Computed values

## copper zinc germanide (Cu6Zn2Ge) (space group P-1, no. 2)
r2SCAN results
net magnetic moment: 0.00 μB/atom

## B2CaGeO6 (space group R-3, no. 148)
r2SCAN results
net magnetic moment: 0.00 μB/atom

## aluminum tantalum oxide (AlTaO4) (space group Pbcn, no. 60)
Boltzmann equation in r2SCAN results
share of the lattice thermal conductivity that is tunnelling between modes at 300 K by the Boltzmann equation in r2SCAN: 5.53 %
ratio of the best direction's lattice thermal conductivity to the worst's at 300 K by the Boltzmann equation in r2SCAN: 2.04
lattice thermal conductivity in r2SCAN at 300 K in the worst direction: 6.89 W/(m K)
mean width of the phonons, as a share of their frequency, at 300 K by the Boltzmann equation in r2SCAN: 1.23 %
mean lattice thermal conductivity at 300 K by the Boltzmann equation in r2SCAN: 11.20 W/(m K)
experimental value: AlTaO4 (C2/m): thermal conductivity = 3.9 W/(m K) (polycrystal, 94.5% dense, 298 K, laser flash with DSC heat capacity)

## cubic F6Mo (space group Im-3m, no. 229)
HSE06 results
computed least direct gap: 6.17 eV

## intermetallic Zr3Mn2Ga6 (space group Pmmn, no. 59)
r2SCAN results
net magnetic moment: 0.00 μB/atom

## O13P2V4 (space group P1, no. 1)
r2SCAN+U results
lead of the lowest order, collinear or not, over parallel spins: 0.0 meV per magnetic atom

## ordered CdTe0.25Se0.25S0.5 (space group I-42m, no. 121)
r2SCAN+rVV10 results
density: 5.33 g/cm³
energy above competing phases: 24 meV/atom
cohesive energy: 2.76 eV/atom

## AsCuGeSe (space group Pmn2_1, no. 31)
HSE06 results
volume: 21.9 Å³/atom

## ordered HgGe0.5Si0.5Sb2 (space group I-4, no. 82)
r2SCAN+rVV10 results
volume: 30.5 Å³/atom

## intermetallic Li2SrBi2(112) surface (space group P4/nmm, no. 129)
r2SCAN results
work function: 4.00 eV

## zirconium zinc oxide (Zr3ZnO) (space group Cmcm, no. 63)
r2SCAN results
phonon-limited resistivity at 300 K along the best direction in r2SCAN, with any correction for spin-orbit coupling: 28.18 μΩ cm

## orthorhombic Y2TiO5 (space group Pnma)
r2SCAN+rVV10 results
remark: without LO-TO splitting
highest zone-center phonon frequency: 865 cm-1